{"compound": "BaNCSCl (010)", "space_group": "P2₁/m", "system": "7.0 Å thin film", "method": "PBE", "computed band gap Eg [eV]": 3.80}
{"compound": "SnGe₄SeTe₄ (11-20)", "space_group": "R3m", "system": "6.3 Å thin film", "method": "PBEsol", "computed band gap Eg [eV]": 0.36}
{"compound": "Fe₂Co", "space_group": "Fmmm", "method": "LDA", "computed band gap Eg [eV]": 0.00}
{"compound": "Zn4Te3S", "space_group": "P-43m", "method": "GLLB-SC", "computed band gap Eg [eV]": 1.91}
{"compound": "Ti3Zr3N4", "space_group": "Cm", "method": "PBE", "computed band gap Eg [eV]": 0.00}
{"compound": "Al6P5Sb", "space_group": "Pmm2", "method": "HSE06@PBE", "computed band gap Eg [eV]": 1.10}
{"compound": "Pb₃SnS₄", "space_group": "P4/mmm", "method": "PBE", "computed band gap Eg [eV]": 0.00}
{"compound": "zinc-blende CoN (110)", "system": "6.0 Å thin film", "method": "PW91", "computed band gap Eg [eV]": 0.00}
{"compound": "GaAlP₂", "system": "film with its surfaces parallel to the (11-20) planes, parent-cubic {110} orientation, thickness of about 8 Å, with replacement of the outermost phosphorus by nitrogen", "method": "PBE", "computed band gap Eg [eV]": 0.19}
{"compound": "AlInGa₂O₆", "space_group": "R3", "method": "PBEsol", "computed band gap Eg [eV]": 2.64}
{"compound": "3R-WS₂", "space_group": "R3m", "system": "ultrathin sheet, 2 ML", "observed": "WS2 (R3m): optical gap 2.0 eV (nanostructure, 1 layer, 295 K, photoluminescence)", "method": "LDA", "computed band gap Eg [eV]": 1.38}
{"compound": "Ni₂SiGe (010)", "space_group": "Pmc2₁", "system": "5.8 Å thin film", "method": "RPBE", "computed band gap Eg [eV]": 0.00}
{"compound": "SnSiO₄", "space_group": "C222₁", "method": "HSE06", "computed band gap Eg [eV]": 4.81}
{"compound": "SiGeO₄", "space_group": "C222₁", "method": "HSE06", "computed band gap Eg [eV]": 6.15}
{"compound": "SrCaBr₄ (11-20)", "space_group": "R-3m", "system": "5.2 Å thin film", "method": "LDA", "computed band gap Eg [eV]": 4.27}
{"compound": "PtNiSi₂ (110)", "space_group": "Pmc2₁", "system": "8.8 Å thin film", "method": "LDA", "computed band gap Eg [eV]": 0.00}
{"compound": "MgZnSe2", "space_group": "P3m1", "method": "PBEsol", "computed band gap Eg [eV]": 1.57}
{"compound": "Sn₃GeSe₄", "space_group": "Pm-3m", "method": "HSE06", "computed band gap Eg [eV]": 0.00}
{"compound": "As₂Te₃", "space_group": "C2/m", "system": "ultrathin sheet, 2 ML", "observed": "bulk As2Te3 (monoclinic, C2/m): band gap 1.0 eV (0 K)", "method": "PBE0@PBE", "computed band gap Eg [eV]": 1.44}
{"compound": "S (001)", "space_group": "Cmmm", "system": "7.7 Å thin film", "observed": "bulk S (Fddd): band gap 2.6 eV (300 K)", "method": "PBE", "computed band gap Eg [eV]": 0.00}
{"compound": "Ti₃NbCN₃ (11-20)", "space_group": "R3m", "system": "4.5 Å thin film", "method": "r2SCAN", "computed band gap Eg [eV]": 0.00}
{"compound": "B4 MgO (10-10)", "system": "8.6 Å thin film", "observed": "bulk MgO (Fm-3m): band gap 7.8 eV (direct)", "method": "HSE06", "computed band gap Eg [eV]": 4.34}
{"compound": "rock-salt AgBr", "space_group": "Fm-3m", "observed": "band gap 2.69 eV", "method": "PBEsol", "computed band gap Eg [eV]": 0.50}
{"compound": "YVO₄ (110)", "space_group": "I4₁/amd", "system": "10.0 Å thin film", "observed": "bulk YVO4 (zircon, I41/amd): band gap 3.8 eV (single crystal, optical absorption and reflectance)", "method": "PBEsol", "computed band gap Eg [eV]": 2.73}